DFT results

## Be2Zn3CdSe2Te4 (C2), +2% uniaxial strain along [100]
DFT (PBEsol) results
volume: 25.0 Å³ per atom

## ZnHfN2 (I-42d)
DFT (r2SCAN) results
volume: 13.4 Å³ per atom

## BaAu2InS4 (I222)
hybrid DFT (HSE06) results
volume: 24.8 Å³ per atom

## Ca2Y2AgAuTe6 (Amm2)
DFT (r2SCAN) results
volume: 29.7 Å³ per atom

## LuZrCu2Ga2 (P-6m2)
BEEF-vdW results
volume: 17.8 Å³ per atom

## CsLiZnTe2 (P3m1)
optB86b-vdW results
volume: 32.3 Å³ per atom

## Cu2Sb-type manganese aluminum germanide (P4/nmm), at 20 GPa
r2SCAN+rVV10 results
volume: 13.0 Å³ per atom
lab value: MnAlGe (P4/nmm) at ambient pressure: volume 15.15 Å³/atom (diffraction)

## mercury selenide (HgSe) (Pnma)
BEEF-vdW results
volume: 32.6 Å³ per atom
lab value: HgSe (F-43m): volume 28.07 Å³/atom (diffraction)

## GeS (P3m1)
rev-vdW-DF2 results
volume: 23.3 Å³ per atom
lab value: GeS (Pnma): volume 20.48 Å³/atom (diffraction)

## Zn3Al (Imm2)
DFT (r2SCAN) results
volume: 15.1 Å³ per atom

## Y4Hf3ZrP4 (C2/m)
DFT (r2SCAN) results
volume: 20.7 Å³ per atom

## K4InI3Br2 (C2/m)
DFT (PBEsol) results
volume: 39.4 Å³ per atom

## WNi4 (I4/m), +2% uniaxial strain along [100]
r2SCAN+SOC results
volume: 11.4 Å³ per atom
lab value: unstrained WNi4 (I4/m): volume 11.67 Å³/atom (diffraction)

## BaSrCd2F8 (Cm)
DFT (PBEsol) results
volume: 16.4 Å³ per atom

## PtCl3I (C2/m), +1.2% biaxial strain in the (001) plane
rVV10 results
volume: 25.7 Å³ per atom

## Cd2Sn2AsP2Sb (C2)
DFT (PBEsol) results
volume: 27.8 Å³ per atom